| Compound | Space group | Case | Functional | Remark | Result | expt. |
|---|---|---|---|---|---|---|
| WC-type ZrTe | - | - | revPBE | doubtful | N(E) within ~0.2 eV of E$_F$ 0.161 states/eV per atom | - |
| PbSi4CGe4 | Cm | - | PBEsol | - | calculated density 5.132 g/cm3; average nearest-neighbor distance 2.248 Å; a-axis length 12.93 Å; length of lattice vector b 3.784 Å; lattice parameter c 9.442 Å; conventional unit cell angle β 119.3 ° | - |
| ZrPtS$_4$ | P2/m, No. 10 | - | MACE-MPA-0+D3(BJ) (machine-learned potential) | - | lowest optical-branch frequency at the BZ center (negative for an imaginary mode) -58.86 cm-1 | - |
| TiCoNiAl | Pmmm, No. 47 | - | revPBE | - | N(E) within ~0.2 eV of E$_F$ 0.887 states/eV per atom; ⟨v$_F$⟩ 3.031 10⁵ m/s | - |
| TaZrSi$_2$ | R$\bar{3}$m, No. 166 | +1% biaxial strain parallel to (0001) | MACE-MPA-0 (machine-learned potential) | - | average volume per atom 18.1 Å^3/atom | - |
| B$_2$NP | P3m1, No. 156 | at a pressure of 2 GPa | LDA | doubtful: the average over energy may be far from the value at the Fermi level itself, and can even change the other way | N(E) within ~0.4 eV of E$_F$ 0.225 states/eV per atom | - |
| FeSb | Cmcm, No. 63 | - | PBEsol | - | a-axis length 3.965 Å; length of lattice vector b 6.812 Å; lattice parameter c 4.978 Å; calculated density 8.774 g/cm3; average nearest-neighbor distance 2.542 Å; shortest center-to-vertex distance in the Fe coordination polyhedron 2.489 Å | FeSb (hexagonal, P63/mmc): density = 8.05 g/cm³ (X-ray diffraction) |
| NaYAsBr | R3m, No. 160 | -1% biaxial strain parallel to (0001) | GW (G0W0@PBEsol) | - | calculated lowest direct band-gap energy E$_{dir}$ 2.954 eV | - |
| MnZnO$_2$ | P$\bar{6}$m2, No. 187 | - | PBEsol | not the ground state | calculated density 5.302 g/cm3; average nearest-neighbor distance 2.051 Å; a-axis length 3.553 Å; lattice parameter c 4.365 Å; mean O-site bond distance (CN = 5) 2.104 Å | - |
| SnSi4C5 | Imm2 | -1% biaxial strain in the (001) plane | mBJ | - | CBM effective mass 0.33 mₑ | - |
| TaNbAsP | Cm, No. 8 | - | r2SCAN | - | average volume per atom 16.6 Å^3/atom | - |
| Cs$_2$Pb$_2$Cl$_3$Br$_3$ | P$\bar{4}$m2, No. 115 | - | HSE06@PBE | - | calculated bandgap 2.19 eV | CsPbBr1.5Cl1.5 (alloy, Pnma): band gap = 2.6 eV (diffuse reflectance) |